Be6SiC4 (P-4m2) / diffusion Monte Carlo on cohesion (with LDA's fixed nodes) / cohesive energy by diffusion Monte Carlo 5.27 eV per atom
LiGaTe2 (Pna21) / r2SCANh / energy of formation -0.78 eV/atom
Cr2Ga3Si (No. 5) / DFT (r2SCAN) / net moment 0.01 μB/atom
Ni3P2 (No. 164), no spin / r2SCAN+rVV10 / density 6.59 g/cm³ / cohesive energy 4.73 eV/atom / states at Fermi level 0.497 per eV per atom
AlGe3MoV (No. 5), double counting: fixed, bands: pbesol, kelvin: 600 / PBEsol+DMFT at 600 K with a fixed double counting / magnetic ions' share of the states at the poorer edge of the gap by DMFT, taken as 0 if there is no gap or a wide band sets it 0.00 %
CrRhS3 (No. 11) / r2SCAN+rVV10 / density 4.90 g/cm³ / cohesive energy 4.58 eV/atom
AlTa3N6 (C2/m) / DFT (r2SCAN) / energy of formation -1.27 eV/atom
Fe2O5Sr (No. 6) / r2SCAN+U / volume 12.2 Å³/atom
LiFeAsO4 (Pc) / r2SCAN+U / energy of formation -1.74 eV/atom
BLaNi (No. 142) / DFT (r2SCAN) / volume 16.9 Å³/atom
Ni3O5Pt (No. 12) / r2SCAN+U / calculated band gap 1.62 eV
(10-14)-oriented NaScTe2 surface (No. 166) / r2SCAN+rVV10 / surface energy 0.42 J/m2
N4Sc2SeSi2 (No. 85) / r2SCAN+rVV10 / energy of formation -1.54 eV/atom
AsCo3Ge2Sc3 (No. 189), double counting: fixed, kelvin: 600 / PBEsol+DMFT at 600 K with a fixed double counting, paramagnetic / paramagnet's gap by DMFT 0.0 eV / mass enhancement by DMFT 1.90 / electronic heat capacity coefficient γ by DMFT, per formula unit 34.4 mJ/(mol K²) / paramagnet's largest lasting local moment along one axis by DMFT 0.60 μB / largest instantaneous local moment along one axis by DMFT 1.53 μB
S6Ta3Ti (No. 182) / r2SCAN+rVV10 (remark: the magnetic order is undecided) / net moment 0.10 μB/atom
GeNiZr half-Heusler, type: ZrBeSi / derived from the RPA on a second structure type (on r2SCAN's orbitals) / absolute RPA energy difference from the ZrBeSi-type form 113 meV per atom
BaCrMnO6 (No. 14) / r2SCAN+U / energy of formation -2.21 eV/atom
CsS (No. 8) / DFT (r2SCAN) / calculated band gap 1.66 eV
lanthanum aluminate (No. 2) / DFT (r2SCAN) / bulk modulus 90 GPa; vs lab value: LaAlO3 (R-3c): bulk modulus 195.8 GPa (average of Carpenter et al.'s measured elastic constants)
CaO12Sn3Ta2 (No. 15) / r2SCAN+rVV10 / density 7.16 g/cm³ / cohesive energy 6.12 eV/atom
In2N5NbZn2 (No. 166) / DFT (r2SCAN) / energy of formation -0.16 eV/atom
AlGa2Ho4Si2 (No. 63) / DFT (r2SCAN) (remark: 4f moments left out; the magnetic order is undecided) / net moment 0.05 μB/atom
scandium(III) telluride (No. 70) / hybrid DFT (HSE06) / calculated band gap 0.71 eV
(1 1 0)-oriented chalcopyrite magnesium silicon arsenide surface / DFT (r2SCAN) / ionization energy 5.47 eV
Ca3P4Y2 (No. 15) / DFT (r2SCAN) / energy of formation -1.42 eV/atom
MoO6Sc2 (No. 15), no spin / DFT (r2SCAN) / energy of formation -3.07 eV/atom
TiRe (Pm-3m) / DFT (r2SCAN) / density 13.00 g/cm³ / energy above competing phases 49 meV/atom / cohesive energy 6.54 eV/atom / states at Fermi level 0.71 per eV per atom
B2AsP (I-42d) / diffusion Monte Carlo on cohesion (with LDA's fixed nodes, against r2SCAN) / correction by diffusion Monte Carlo to the cohesive energy -0.02 eV per atom
Fe3Pt (No. 223) / DFT (r2SCAN) / shear modulus 89 GPa / Young's modulus 232 GPa
GeOSn (No. 2) / r2SCAN+rVV10 / density 5.90 g/cm³ / energy above competing phases 99 meV/atom / cohesive energy 4.34 eV/atom / states at Fermi level 0.09 per eV per atom
ordered NiHf0.5Zr0.5S3 (No. 43) / r2SCAN+rVV10 / net moment 0.00 μB/atom
As2Se3V3 (No. 194) / r2SCAN+rVV10 / largest atomic moment 1.60 μB / magnetisation 0.00 T / size of the spin polarisation at Fermi level 0.00 % / lead of parallel spins over the best other order -66 meV per magnetic atom